Benchmark for AgMn6(P3O10)(P2O7)2 (P21/m)

Volume. Experiment gives 12.21 Å³/atom (diffraction). Calculations give 11.84 Å³/atom with r2SCAN+U.